[MACE-MPA-0 (machine-learned potential)] InCr4NiSe8 (F-43m): longitudinal wave velocity of the polycrystalline aggregate = 4.123 km s⁻¹, aggregate shear-wave velocity VS = 2.029 km s⁻¹, θD^el = 244.8 K
[r2SCAN+D3(BJ)] HfTiVTe6 (P3m1), +1.6% biaxial strain in the (0001) plane: a-axis lattice constant = 3.888 Å, length of lattice vector c = 19.33 Å, density = 6.844 g/cm³, nearest-neighbor distance averaged over all atoms = 2.795 Å, shortest Te–neighbor distance in the first coordination shell = 2.738 Å, longest Te bond length in the first coordination shell = 2.862 Å
[rev-vdW-DF2] CuSn2O3 (P4mm): heat of formation = -1.1 eV atom⁻¹
[HSE06] Ca2TeF2 (P-3m1), -1% biaxial strain in the (11-20) plane: out-of-plane strain ε⊥ for the (11-20) orientation = 1.047 %
[LDA] C28H30O2S2 (P-1): hole eff. mass (directional harmonic avg.) = 2.740 mₑ
[PBEsol+DMFT] Cr4Al11 (P-1), at 12 GPa: quasiparticle mass renormalisation = 1.389
[PBEsol] SrLaZnNbO6 (P1): average volume per atom = 13 Å^3/atom
[PET-OMat-S (machine-learned potential)] Zn2GeSiAs4 (P1): Hill shear modulus = 34.45 GPa, isotropic Young's modulus in the Voigt–Reuss–Hill (VRH) scheme = 86.62 GPa, Voigt-Reuss-Hill Poisson ratio ν_VRH = 0.257, longitudinal wave velocity of the polycrystalline aggregate = 4.696 km s⁻¹, aggregate shear-wave velocity VS = 2.684 km s⁻¹, θD^el = 312.0 K
[PBEsol] MnCo2Ga3 (P4/mmm), at 12 GPa: density of states within about 0.2 eV of the Fermi energy = 0.430 states/eV per atom, electron spin polarization in an energy window around EF = -5.60 %, maximum local spin moment = 2.127 Bohr magnetons, magnetocrystalline anisotropy energy (MAE, easy axis positive) = 0.076 meV per atom, MAE per unit volume (positive for easy-axis anisotropy) = 1.085 MJ/m³, orbital contribution to the magnetic moment of the most magnetic element = 0.028 Bohr magnetons
[PBEsol] strontium stannate (Imma), at 10 GPa: average volume per atom = 13 Å^3/atom [experiment: SrSnO3 (Pnma) at ambient pressure: volume 13.13 Å³/atom (diffraction)]
[PBEsol] Li2TlGaSe4 (I-42m), +1.5% shear strain between [001] and [110]: CBM effective mass = 0.13 mₑ
[SCC-DFTB+LJ (tight binding)] C28H22O2S4 (P21/c), at 1.5 GPa: hole eff. mass (directional harmonic avg.) = 3.065 mₑ
[WC] zinc-blende MgSe (F-43m), +1.12% shear strain between [001] and [110]: hole eff. mass (directional harmonic avg.) = 0.491 mₑ
[r²SCAN] scheelite-type rubidium perrhenate, +3% biaxial strain in the (100) plane: average volume per atom = 19 Å^3/atom
[PBEsol+DMFT] Ta3MoN2 (P3m1), +1.5% biaxial strain in the (0001) plane: largest long-lived d-shell local moment in the paramagnetic state = 0.126 Bohr magnetons, largest instantaneous d-electron local moment = 1.778 Bohr magnetons, quasiparticle mass renormalisation = 1.059
[PBEsol+DMFT] CrRuPd6 (P4/mmm): largest long-lived d-shell local moment in the paramagnetic state = 4.112 Bohr magnetons, largest instantaneous d-electron local moment = 4.239 Bohr magnetons
[HSE06] Hf3W2Se9Te (P3m1): density of states within about 0.4 eV of the Fermi energy = 0.194 states/eV per atom
[MEAM (force field)] CrNi3 (Pmmm), +1.5% biaxial strain in the (001) plane: average volume per atom = 11 Å^3/atom
[PBEsol] Mn3FeHg2Al2 (Fmmm), on the lattice of Mn3FeZn2Al2: bulk modulus B0 = 248 GPa
[r2SCAN+rVV10] WMo2O8 (P-3m1), +3% biaxial strain in the (001) plane, other dimensions held: density of states within about 0.4 eV of the Fermi energy = 0.301 states/eV per atom, E(ε) − E(0) = 16.64 meV per atom, average of the two in-plane principal stresses (tension taken as positive) = 5.965 GPa
[WC] cesium hexachlorotantalate (F-43m) (remark: doubtful): hole eff. mass (directional harmonic avg.) = 3.015 mₑ
[B1WC] Mg3CrO6 (R3): calculated lowest direct bandgap = 2.215 eV
[GW (G0W0@r2SCAN)] C18H10Te2 (P21/c): calculated lowest direct bandgap = 3.676 eV
[LDA] SnZrS2Se2 (C2/m): density of states within about 0.2 eV of the Fermi energy = 0.222 states/eV per atom